Calculated properties

Crystal	Space group	Case	Functional	Remark	Result	experimental value
InGaCl6	C2	-	vdW-DF2	-	hole effective mass (harmonic mean over directions) 2.200 m_e; arithmetic mean of the Voigt and Reuss shear moduli 8.43 GPa; aggregate Young's modulus Y (VRH) 21.99 GPa; Poisson's ratio ν_H in the Hill approximation 0.304	-
ordered Sc0.6Al0.4N	I-4m2, No. 119	using the Sc3Ga2N5 cell parameters	DFT (PBEsol)	-	hole effective mass (harmonic mean over directions) 1.821 m_e	-
antiperovskite Ca3SnO	Pm-3m	at 1 GPa	r2SCAN50	-	volume per atom 21.9 Å³/atom	Ca3SnO (Pm-3m) at ambient pressure: volume 22.59 Å³/atom (diffraction)
Ge6Se5Te	C2/m, No. 12	under uniaxial strain of -1% in the [010] direction	MACE-MPA-0 (machine-learned potential)	-	volume per atom 23.8 Å³/atom	-
ordered Cd0.2Hg0.4Zn0.4Se	R3m, No. 160	-	HSE06 hybrid DFT	-	CBM effective mass 0.07 m_e	-
VW3S3Se5	P3m1, No. 156	-	PBEsol+DMFT	-	largest persistent d-electron local moment in the paramagnet 0.542 Bohr magnetons; largest equal-time local magnetic moment of any d shell 1.839 Bohr magnetons; quasiparticle mass renormalization 1.438	-
BeGa2Te4	I-4, No. 82	(001) biaxial strain, ε = +2%	HSE06 hybrid DFT	-	volume per atom 29.4 Å³/atom	-
Be8CoIrAl2	P-4m2	at 6 GPa	sX-LDA	-	calculated electronic band gap 0.18 eV	-
Cu2Cd3Sn	Cmmm, No. 65	-	HSE06 hybrid DFT	-	formation energy from the elements 0.11 eV per atom	-
PdAuGa2	P4/mmm, No. 123	-	DFT (PBEsol)	-	formation energy from the elements -0.34 eV per atom	-
Fe5Si	P-3m1, No. 164	(0001) biaxial strain, ε_∥ = +1%, ε_⊥ = 0	DFT-LDA	-	magnetization M 1.48 μ_B/atom	-
C14H12Br4	P-1, No. 2	P = 1.5 GPa	r2SCAN+D3(BJ)	-	calculated smallest direct gap 2.669 eV	-
LaZrAgN	Cmcm, No. 63	(100) biaxial strain, ε = +1%	PET-MAD-S 1.6 (machine-learned potential)	-	volume per atom 20.1 Å³/atom	-
La5ScSb6	C2/m, No. 12	-	HSE06 hybrid DFT	doubtful: it includes the strain energy of another functional's geometry	formation energy from the elements -1.42 eV per atom	-
A-type La2O3	-	(11-20) biaxial strain, ε_∥ = +2%, ε_⊥ = 0	DFT (PBEsol)	-	average distance from each atom to its closest neighbor 2.442 Å; shortest bond length from O to its first coordination sphere 2.370 Å; longest O–X distance (X = first-shell neighbor) 2.775 Å	-
Ag3InP2O8	C2/m, No. 12	(001) biaxial strain, ε = +3%	DFT-LDA	-	hole effective mass (harmonic mean over directions) 2.211 m_e	-
Sr3Pd3Ga2Sn	Cm	-	HSE06 hybrid DFT	doubtful: it includes the strain energy of another functional's geometry	formation energy from the elements -0.73 eV per atom	-
Sc2S2Se	R-3m, No. 166	-	SCAN	-	CBM effective mass 0.82 m_e	-
Ca2Pt2In	C2/c, No. 15	-	HSE06 hybrid DFT	-	volume per atom 22.9 Å³/atom	-
FeAu	R-3m, No. 166	-	PET-OMat-S (machine-learned potential)	-	energy difference ΔE with respect to the P4/mmm phase 86.50 meV per atom	-
CsAuSe2	P4/mbm, No. 127	P = 2 GPa	HSE06 hybrid DFT	-	volume per atom 30.6 Å³/atom	-
SrCaPd8Sn4	I422	-	DFT (PBEsol)	-	density of states within about 0.4 eV of the Fermi energy 0.412 states/eV per atom	-
rock-salt InTe	-	-	BEEF-vdW	-	volume per atom 32.3 Å³/atom	volume 29.22 Å³/atom (diffraction)
Ni7Pt2	P-62m	-	MACE-MPA-0 (machine-learned potential)	without LO-TO splitting	maximum zone-center phonon frequency (no LO-TO splitting) 271 1/cm	-